{"formula": "CaAu₃Sn₂", "sg": "C2/m", "xc": "r2SCAN meta-GGA", "width of hyperbolic range [eV]": 0.00, "mean interband ε2 from 800 to 2500 nm": 39}
{"formula": "cubic strontium zirconate", "expt.": "SrZrO3 (Pnma): bulk modulus = 157 GPa (powder, quoted from McKnight et al. and Knight and Bull)", "xc": "r2SCAN meta-GGA", "bulk modulus [GPa]": 167}
{"formula": "NiAu₃As₈", "sg": "R-3", "xc": "r2SCAN meta-GGA", "colour CIELAB (L*)": 81, "colour CIELAB (a*)": 0.00, "colour CIELAB (b*)": -1, "colour CIELAB (C*)": 1}
{"formula": "C₁₂H₁₈N₂O₃S", "sg": "P-1", "xc": "r2SCAN+rVV10", "elastic constant (C11) [GPa]": 21.9, "elastic constant (C12) [GPa]": 4.7, "elastic constant (C13) [GPa]": 6.0, "elastic constant (C22) [GPa]": 21.4, "elastic constant (C23) [GPa]": 9.9, "elastic constant (C33) [GPa]": 14.2}
{"formula": "HfPd₂Pt", "sg": "I4/mmm", "xc": "r2SCAN meta-GGA", "nearest neighbours (Hf–Pt) [Å]": 2.81, "nearest neighbours (Pd–Pd) [Å]": 2.81}
{"formula": "Pu₂Rh₂In", "sg": "P4/mbm", "xc": "r2SCAN meta-GGA", "remark": "metallic, and in good metals electrons carry most of the heat", "bulk over shear modulus": 3.72, "longitudinal sound speed [km/s]": 3.34, "transverse sound speed [km/s]": 1.49, "mean sound speed [km/s]": 1.68, "Debye temperature [K]": 180, "minimum lattice thermal conductivity [W/(m K)]": 0.46}
{"formula": "BaCr(PO4)2", "sg": "C2/m", "xc": "r2SCAN+U", "gap slope with pressure [meV/GPa]": 25.0, "computed gap slope with log volume [eV]": -1.60, "computed least direct gap slope with log volume [eV]": -1.24, "log moment slope with log volume": 0.40, "hydrostatic bulk modulus [GPa]": 63.9}
{"formula": "LiRhF₆", "sg": "R-3", "xc": "r2SCAN meta-GGA", "mean Bader basin volume (Li) [Å³]": 3.0, "mean Bader basin volume (Rh) [Å³]": 9.5, "mean Bader basin volume (F) [Å³]": 13.9}
{"formula": "LaAgAl₃", "sg": "I-4m2", "xc": "r2SCAN meta-GGA", "interband ε2 (0.5 eV)": 27, "interband ε2 (0.75 eV)": 25, "interband ε2 (1 eV)": 26, "interband ε2 (1.25 eV)": 27, "interband ε2 (1.5 eV)": 28, "interband ε2 (2 eV)": 24}
{"formula": "La₄CmN₅", "sg": "I4", "xc": "r2SCAN meta-GGA", "volume [Å³/atom]": 18.3}
{"formula": "Mg₂Ni₃Ge", "sg": "R-3m", "xc": "r2SCAN meta-GGA", "permittivity at 633 nm (ε1)": -8.2, "permittivity at 633 nm (ε2)": 14}
{"formula": "ZrFe2SiP", "sg": "I4mm", "xc": "r2SCAN meta-GGA", "plasma frequency [eV]": 2.97, "rms Fermi velocity [×10⁵ m/s]": 3.02, "resistivity times mean free path [×10⁻¹⁶ Ω m²]": 19.2, "lowest plasma frequency [eV]": 2.54, "highest plasma frequency [eV]": 3.16, "resistivity times mean free path along best axis [×10⁻¹⁶ Ω m²]": 16.5}
{"formula": "Li₂PaNpO₆", "sg": "R-3", "xc": "r2SCAN shifted to the HSE06 gap", "refractive index at long wavelengths": 2.04, "electronic permittivity": 4.16, "refractive index at 589 nm": 2.09, "birefringence at long wavelengths": 0.024, "birefringence at 589 nm": 0.026, "Abbe number": 27}
{"formula": "HfNiRhGa", "sg": "F-43m", "xc": "r2SCAN meta-GGA", "wavelength (dip in reflectance) [nm]": 540, "reflectance (dip in reflectance) [%]": 38}
{"formula": "Pt₄Cu₃Al", "sg": "I4/mmm", "xc": "r2SCAN meta-GGA", "volume [Å³/atom]": 13.6}
{"formula": "Cs₆HI₃Cl₂", "sg": "C2/m", "xc": "r2SCAN+rVV10", "energy of formation [eV/atom]": -1.68}
{"formula": "CaHfBi₂", "sg": "R-3m", "xc": "r2SCAN+rVV10", "remark": "metallic, and in good metals electrons carry most of the heat", "bulk over shear modulus": 1.70, "longitudinal sound speed [km/s]": 3.33, "transverse sound speed [km/s]": 1.91, "mean sound speed [km/s]": 2.12, "Debye temperature [K]": 205, "minimum lattice thermal conductivity [W/(m K)]": 0.42}
{"formula": "Ti₂PdAuAl₂", "sg": "P-6m2", "xc": "r2SCAN meta-GGA", "nearest neighbours (Au–Al) [Å]": 2.54, "nearest neighbours (Pd–Al) [Å]": 2.54, "nearest neighbours (Ti–Ti) [Å]": 2.75}
{"formula": "KNaRuCl₆", "sg": "P-31c", "xc": "r2SCAN+rVV10", "electrons per atom (filled shells, K 3p)": 6.0, "band centre from the valence band top (filled shells, K 3p) [eV]": -12.35, "electrons per atom (filled shells, Ru 4d)": 6.2, "band centre from the valence band top (filled shells, Ru 4d) [eV]": -3.43, "electrons per atom (filled shells, Cl 3p)": 5.5, "band centre from the valence band top (filled shells, Cl 3p) [eV]": -2.58}
{"formula": "Zr₂Pd₃Pt₄", "sg": "C2/m", "xc": "r2SCAN meta-GGA", "reflectance (450 nm) [%]": 52, "reflectance (550 nm) [%]": 54, "reflectance (633 nm) [%]": 57, "reflectance (650 nm) [%]": 57}
{"formula": "Y₈Si₃PTe₄", "sg": "R-3m", "xc": "r2SCAN+rVV10", "volume [Å³/atom]": 26.9}
{"formula": "CaAg2PuS4", "sg": "I-4m2", "xc": "r2SCAN meta-GGA", "site moments (Pu) [μB]": 4.29}
{"formula": "NaAs₄O₆Br", "sg": "Pnma", "xc": "r2SCAN with spin–orbit coupling", "r2SCAN gap with the coupling [eV]": 3.59}
{"formula": "C₂H₂F₅N₃S", "sg": "P2₁/c", "xc": "HSE06 hybrid DFT", "computed band gap [eV]": 5.98}